Calculated properties

Formula, Space group, System, expt., Method, Remark, Result
BeSnPBi, "Cc, monoclinic", -, -, DFT-HSE06, -, cell volume per atom 24 Å³/atom
Cs2SnCl2At2, "I4/mmm, tetragonal", at 2 GPa, -, mTASK, -, computed bandgap energy 2.2 eV
ZrVI6, "P-31m, trigonal", -, -, PET-OMat-S (machine-learned potential), doubtful: it includes the strain energy of another functional's geometry, E_f -0.9 eV per atom
B4P2AsSb, P3m1, -, -, DFT-PBEsol, -, arithmetic mean of the Voigt and Reuss shear moduli 112.4 GPa; E_VRH 266.1 GPa; C11 290.9 GPa; C12 87.08 GPa; C13 31.06 GPa; C33 383.6 GPa
C4H9NO2Se, "P-1, triclinic", +1% uniaxial strain along [010], -, r2SCAN+D3(BJ), -, cell volume per atom 9 Å³/atom
V3MoCo3Al, "P-6m2, hexagonal", -, -, DFT-r2SCAN, -, mean density of states in a window of roughly ±0.2 eV centred on E_F 1.073 states/eV per atom
CrMnAl, I4mm, -, -, DFT-PBEsol, -, minimum optical phonon frequency ω_min at the Γ point (imaginary modes negative) 282.8 cm-1
Co3Al4, "I4/mmm, tetragonal", "+1.5% biaxial strain in the (001) plane, other dimensions held", -, DFT-HSE06, -, computed bandgap energy 0.0 eV
Cs2NaCoC6N6, Fm-3m, +1.2% biaxial strain in the (001) plane, -, DFT-HSE06, doubtful, electron effective mass m* 4.92 m_e
Ta2W3Mo2, "R-3m, rhombohedral", +1% biaxial strain in the (0001) plane, -, PET-MAD-S 1.6 (machine-learned potential), -, strain energy 3.651 meV atom⁻¹; mean biaxial stress (tension positive) 3.524 GPa
tetragonal beta-bismuth trioxide, -, -0.5% biaxial strain in the (001) plane, -, PET-OMAD-S (machine-learned potential), -, strain energy 0.168 meV atom⁻¹; mean biaxial stress (tension positive) -0.348 GPa
Cd4HgSeTe4, I4mm, -, -, DFT-HSE06, -, mean density of states in a window of roughly ±0.2 eV centred on E_F 0.270 states/eV per atom
Pb2HgSe2Cl2, "C2/m, monoclinic", on the lattice of Pb2HgS2Cl2, -, DFT-r2SCAN, -, nearest-neighbor distance averaged over all atoms 2.749 Å; mean first-shell distance at the Se site 2.421 Å
CoNi7, "Fm-3m, cubic", -, -, SevenNet-0 (machine-learned potential), -, B_0 226 GPa
Mg2PtPd3, "Cmmm, orthorhombic", "+2.25% biaxial strain in the (001) plane, other dimensions held", -, DFT-PBEsol, -, mean density of states in a window of roughly ±0.2 eV centred on E_F 0.465 states/eV per atom; strain energy 13.47 meV atom⁻¹; mean biaxial stress (tension positive) 5.995 GPa
InAl2P3, "C2/m, monoclinic", at 0.5 GPa, -, TM, doubtful, electron effective mass m* 0.24 m_e
CaCu2O3, Pmmn, +0.5% biaxial strain in the (001) plane, -, r2SCAN+D3(BJ)-ATM, -, cell volume per atom 12 Å³/atom
Rh2CoAgAl4, "R-3m, rhombohedral", -, -, DFT-r2SCAN, -, cell volume per atom 13 Å³/atom
ScRh5Sb, "P4/mmm, tetragonal", -, -, PET-MAD-S 1.6 (machine-learned potential), -, minimum optical phonon frequency ω_min at the Γ point (imaginary modes negative) 89.54 cm-1
Sr2CuO2Cl2 (SCOC), "I4/mmm, tetragonal", +1% uniaxial strain along [110], unstrained Sr2CuO2Cl2 (I4/mmm): volume = 17.63 Å³/atom (diffraction), PET-OMat-S (machine-learned potential), -, cell volume per atom 18 Å³/atom
La2O2Te (lanthanum oxytelluride), "I4/mmm, tetragonal", -, -, DFT-HSE06, -, computed bandgap energy 2.9 eV
V3Nb3Ge2Si, P-62m, spins ferromagnetic, -, DFT-r2SCAN, -, a 6.783 Å; c-axis length 3.456 Å; mass per unit volume 7.295 g/cm3; nearest-neighbor distance averaged over all atoms 2.551 Å
ZnCdMnNbO6, "P1, triclinic", spins ferromagnetic, -, DFT-PBEsol, -, computed bandgap energy 0.5 eV
CaVO2H, P4/mmm, -, -, GAM, -, total magnetic moment per atom 0.0 Bohr magnetons per atom